Formula & Symmetry & Case & Theory & Remark & Result & experiment \\
\hline
RuPdZn2 & No. 25 & - & PET-MAD-S 1.6 (machine-learned potential) & - & lowest optical phonon at the zone centre (negative if imaginary) 72.05 cm⁻¹ & - \\
Ba2CuS3 & No. 174 & - & PBE & - & volume 35.6 Å³/atom & - \\
TiSn2SiO8 & No. 35 & - & PBEsol & - & calculated smallest direct gap 2.000 eV & - \\
Mg2CdZn3O6 & No. 156 & +1% (11-20) biaxial strain & MACE-MPA-0 (machine-learned potential) & - & volume 10.7 Å³/atom & - \\
MoReSe4 & No. 187 & - & SevenNet-l3i5 (machine-learned potential) & doubtful: it includes the strain energy of another functional's geometry & energy of formation -0.35 eV/atom & - \\
Cu2Pt & No. 155 & - & optB86b-vdW & doubtful: it includes the strain energy of another functional's geometry & energy of formation -0.09 eV/atom & - \\
barium aluminum niobate & No. 225 & - & PBE+D3(BJ) & - & energy of formation -3.03 eV/atom & - \\
Co2PtPd & No. 65 & - & PET-OMat-S (machine-learned potential) & - & bulk modulus 154 GPa & - \\
Mg2HgZnTe4 & Cm & - & PBEsol & - & mean electron mass 0.10 m_e & - \\
lanthanum lutetium oxide & No. 156 & - & GW (G0W0 from PBE) & doubtful & calculated smallest direct gap 5.461 eV & LaLuO3 (Pnma): optical gap = 5.6 eV (at an unstated temperature, on a single crystal) \\
HgZnSe2 & No. 156 & - & SevenNet-l3i5 (machine-learned potential) & - & lowest optical phonon at the zone centre (negative if imaginary) 12.79 cm⁻¹ & - \\
TaSbO5 & No. 107 & 1.5 GPa & PBE & - & calculated smallest direct gap 2.028 eV & - \\
HfZrSn2S8 & No. 12 & +1% uniaxial strain parallel to [010] & PBE & - & calculated smallest direct gap 0.274 eV & - \\
cubic perovskite PTO & - & - & HSE06 & - & calculated smallest direct gap 2.773 eV & - \\
ScBi2FeO6 & R3 & +2% biaxial strain in the (0001) plane & PBEsol+U & doubtful & mean electron mass 3.18 m_e & - \\
Al3AsSb2 & No. 156 & - & LDA & - & hole mass (harmonic mean over directions) 0.199 m_e; shear modulus (Hill average) 34.69 GPa; Young's modulus (Hill average) 87.40 GPa; elastic constant C11 112.0 GPa; elastic constant C12 37.06 GPa & - \\